Computed values

GaCuPdBa (space group R3m, no. 160) was studied in HSE06, where its theoretical bandgap equals 0.00 eV. Within HSE06, Cd2MgBeTe4 (space group P-42m, no. 111) (-1.6% isotropic strain within the (001) plane) is found to have a theoretical bandgap of 2.35 eV. Within PBEsol, Ga2AlCo2Ir (space group I4mm, no. 107) is found to have a theoretical bandgap of 0.00 eV. Within r2SCAN, TaLaCaSrO6 (space group Cm, no. 8) is found to have a theoretical bandgap of 4.15 eV. CoIrRuNb (space group Pmmm, no. 47) was studied in HSE03+SOC, where its theoretical bandgap equals 0.00 eV. Experiment gives unstrained MgSnN2 (alloy, Fm-3m) a band gap of 2.3 eV. Within PBEsol, MgSnN2 (space group I-42d) (-2% uniaxial strain along [100]) is found to have a theoretical bandgap of 1.02 eV. Experimentally, Bi2Se3 (trigonal layered, R-3m) has a band gap of 0.2 eV (optical measurement). bismuth selenide (space group R-3c, no. 167) was studied in PBEsol, where its theoretical bandgap equals 0.64 eV. Experiment gives In3GaAs4 (alloy, F-43m) a band gap of 0.57 eV (13 K, photoluminescence). In3GaAs4 (space group Amm2) was studied in B1WC, where its theoretical bandgap equals 0.53 eV. Within WC, PdKCsCl4 (space group Pmmm, no. 47) (+1.5% isotropic strain within the (001) plane) is found to have a theoretical bandgap of 1.58 eV. Within HSE06, ordered MgS0.2Se0.8 (space group R3m, no. 160) is found to have a theoretical bandgap of 3.64 eV. Within vdW-DF3-opt1, ZnCuYMg (space group F-43m, no. 216) is found to have a theoretical bandgap of 0.00 eV. Measurements on AlNiLa (phase not stated) find a band gap of 0 eV (a metal, no gap). AlNiLa (space group P4/nmm, no. 129) was studied in HISS, where its theoretical bandgap equals 0.00 eV. Within HSE06, ordered Mg0.5Cd0.25Zn0.25O (space group R-3m, no. 166) (under 15 GPa pressure) is found to have a theoretical bandgap of 3.84 eV. Within DD-RSH-CAM+SOC, pyrochlore lutetium titanate (space group Fd-3m, no. 227) (+0.5% isotropic strain within the (001) plane) is found to have a theoretical bandgap of 5.45 eV. Within PBEsol, ordered Mg0.75Zn0.25O (space group Cmmm, no. 65) (+3.6% equibiaxial strain in (001), other strain components zero) is found to have a theoretical bandgap of 2.75 eV. In the lab, unstrained HgSe (F-43m) shows a band gap of 0.0 eV (zero-gap material). cinnabar-type mercury selenide (+3% isotropic strain within the (11-20) plane) was studied in LDA (VWN), where its theoretical bandgap equals 0.88 eV. Within HSE06, ZrLi2Cs2Se4 (space group C222, no. 21) is found to have a theoretical bandgap of 3.39 eV. BiBa2KO5 (space group Immm, no. 71) was studied in GW (G0W0@HSE06), where its theoretical bandgap equals 3.69 eV. Measurements on unstrained ZrN (NaCl type, Fm-3m) find a band gap of 0 eV (a metal, no gap). cubic zirconium nitride (uniaxial [001] strain of +2.4%, laterally clamped) was studied in HSEsol, where its theoretical bandgap equals 0.00 eV. Within PBEsol+DMFT, Ga2AlCo4Ge (space group Pmmm, no. 47) is found to have a theoretical bandgap of 0.00 eV. SnGe5 (space group P3m1, no. 156) (under 1.5 GPa pressure) was studied in PBEsol, where its theoretical bandgap equals 0.00 eV. Within rev-vdW-DF2, sodium lanthanum titanate (space group R3, no. 146) is found to have a theoretical bandgap of 2.26 eV. Within HISS, Pt2ZrSe4Te2 (space group P-3m1, no. 164) is found to have a theoretical bandgap of 0.00 eV. ordered Mg0.25Hg0.25Zn0.5Se (space group P3m1, no. 156) (lattice fixed to that of MgHgZn2S4) was studied in HSE06, where its theoretical bandgap equals 1.76 eV. CoFe2Si (space group F-43m, no. 216) (lattice fixed to that of Fe2CoGe) was studied in AM05, where its theoretical bandgap equals 0.00 eV. Experimentally, unstrained HfO2 (phase not stated) has a band gap of 5.65 eV (indirect). HfO2 (space group P42/nmc) (-1.2% biaxial strain in the (100) plane) was studied in r2SCAN, where its theoretical bandgap equals 5.21 eV. MgAg2TiSe4 (space group I-4) (+1.5% shear strain between [110] and [001]) was studied in HSE06, where its theoretical bandgap equals 2.00 eV. Within HISS, AgY2O2 (space group Fmmm, no. 69) is found to have a theoretical bandgap of 0.00 eV. Within LDA, BiPdCa (space group F-43m, no. 216) is found to have a theoretical bandgap of 0.00 eV. Within optB88-vdW, ordered Mg0.2Cd0.8Te (space group I-4m2, no. 119) is found to have a theoretical bandgap of 0.83 eV. InYSe3 (space group P2_1/m, no. 11) was studied in DD-RSH-CAM, where its theoretical bandgap equals 2.65 eV. Within HSE06, NaBrF2 (space group P6_3/mmc, no. 194) is found to have a theoretical bandgap of 3.18 eV.